DFT results

Compound & Symmetry & Theory & Result & measured \\
\hline
PdGeSe & P213 & r2SCAN+rVV10 & net moment 0.0 μB per atom & - \\
tetragonal SrScHO$_2$ & P4/mbm & r2SCAN & density 4.23 g/cm³; energy above competing phases 76 meV/atom; cohesive energy 5.44 eV/atom & - \\
tetragonal CsLu(CO$_3$)$_2$ & P-4m2 & HSE06 & net moment 0.0 μB per atom & - \\
orthorhombic LuPt$_2$Si & Pnma & r2SCAN & energy of formation -1.2 eV per atom & - \\
hexagonal SrNi$_2$ & P6/mmm & r2SCAN & net moment 0.0 μB per atom & - \\
rhombohedral NaZrSe$_2$ & R-3m & r2SCAN+rVV10 & highest plasma frequency of any direction 4.51 eV; ratio of the middle to the lowest plasma frequency 3.6 & - \\
monoclinic LiBePdBr$_5$ & P2$_1$/m & HSE06 & calculated least direct gap 2.28 eV & - \\
rhombohedral CrP$_2$H & R-3m & r2SCAN+rVV10 & static permittivity 23 & - \\
matlockite-type SrIF & - & r2SCAN+rVV10 & calculated band gap 5.0 eV & - \\
tetragonal CsBrClF & P4mm & r2SCAN+rVV10 & energy of formation -1.6 eV per atom & - \\
cubic Ta$_2$ReTc & Fm-3m & phonons alone in PBEsol, at 300 K, with spin-orbit coupling & phonon-limited resistivity at 300 K, with spin-orbit coupling 4.65 μΩ cm; mean free path of electrons at 300 K, with spin-orbit coupling 41.3 nm & - \\
PbZnGeO4 & Cc & r2SCAN & net moment 0.0 μB per atom & - \\
orthorhombic LiPO$_3$ & Ama2 & r2SCAN+rVV10 & volume 14 Å³ per atom & LiPO3 (P21/c): volume 11.91 Å³/atom (diffraction) \\
orthorhombic CsAuSi & Immm & r2SCAN & volume 35 Å³ per atom & - \\
tetragonal NaOH & P4/nmm & HSE06 & calculated band gap 5.3 eV & - \\
orthorhombic BaIn$_4$P & Cmcm & r2SCAN, for the best-conducting or the mean polarisation & energy of the lowest plasmon for the best-conducting or the mean polarisation 10.94 eV & - \\